| Formula | Symmetry | Case | Functional | Result | experiment |
|---|---|---|---|---|---|
| HNiS₂ | Cmcm | lattice fixed to that of HFeS₂ | DFT (r2SCAN) | density of states within about 0.2 eV of the Fermi energy 0.371 states/eV per atom | - |
| SnCl₄ | P2/c | - | DFT (LDA) | cell volume per atom 24.2 Å³/atom | - |
| SmPd₂Ga₂ | I4/mmm | (110) in-plane biaxial strain of -2% | DFT (LDA) | length of lattice vector a 4.087 Å; length of lattice vector c 10.60 Å; crystallographic density Dx 9.440 g/cm³; average nearest-neighbor distance 2.593 Å; smallest first-neighbour distance of palladium 2.470 Å; longest center-to-vertex distance in the Pd coordination polyhedron 2.470 Å | unstrained SmPd2Ga2 (I4/mmm): a = 4.217, c = 10.414 Å (298 K, diffraction) |
| GeSi₅ | P3m1 | - | DFT-PBEsol | calculated energy gap 0.45 eV | - |